Compound & Symmetry & System & Method & Remark & Result & experiment \\
\hline
C8H6BrN & P-1 & - & rVV10 & - & hole effective mass (harmonic mean over directions) 2.642 mₑ & - \\
Ta2O5 & C2/m & - & HSE06+D3(BJ) & doubtful & hole effective mass (harmonic mean over directions) 2.077 mₑ & - \\
AlLaO$_{3}$ & P2$_{1}$/m & - & r2SCAN meta-GGA & - & incompressibility 127 GPa & AlLaO3 (R-3c): bulk modulus 195.8 GPa (average of Carpenter et al.'s measured elastic constants) \\
Hg$_{2}$Mg$_{2}$SSe$_{3}$ & R3m & under uniaxial strain of +0.75% in the [1-100] direction & r2SCAN meta-GGA & - & ΔE vs. the undeformed cell 0.204 meV atom⁻¹; uniaxial stress σ (positive in tension) 0.335 GPa & - \\
Cu$_{2}$NbMg & Fm-3m & - & DFT-LDA & - & near-Fermi-level density of states (DOS, window half-width ≈ 0.2 eV) 0.523 states/eV per atom; mean Fermi velocity ⟨v$_{F}$⟩ 4.396 10⁵ m/s; arithmetic mean of the Voigt and Reuss shear moduli 70.07 GPa; Young's modulus E in the Hill approximation 183.1 GPa; elastic tensor component C$_{11}$ 207.3 GPa; elastic tensor component C$_{12}$ 132.8 GPa & - \\
MgO & R3m & - & rigid-ion Morse (force field) & - & mean atomic volume 12.1 Å³/atom & MgO (Fm-3m): volume 9.31 Å³/atom (296 K, diffraction) \\
Mn$_{2}$Hg$_{2}$STe$_{3}$ & Pmmm & - & MACE-MPA-0 (machine-learned potential) & - & mean atomic volume 25.8 Å³/atom & - \\
TiNbSb & P4/nmm & - & AM05 & - & theoretical E$_{gap}$ 0.00 eV & - \\
Sn$_{3}$Cu$_{2}$AuPd$_{6}$ & Pmmm & -1.5% isotropic strain within the (010) plane & SevenNet-0 (machine-learned potential) & - & mean atomic volume 16.2 Å³/atom & - \\
Pb$_{4}$GeSe$_{2}$Te$_{3}$ & I4mm & - & r2SCAN meta-GGA & - & hole effective mass (harmonic mean over directions) 0.247 mₑ & - \\
Tl$_{3}$AsSe$_{3}$ & R3m & under uniaxial strain of +1.5% in the [1-100] direction & DFT (PBEsol) & - & theoretical E$_{gap}$ 0.38 eV & unstrained Tl3AsSe3 (R3m): band gap 1.3 eV \\
ZnNaCsS$_{2}$ & C2/c & under uniaxial strain of -1.5% in the [100] direction & DFT (PBEsol) & - & mean atomic volume 25.7 Å³/atom & - \\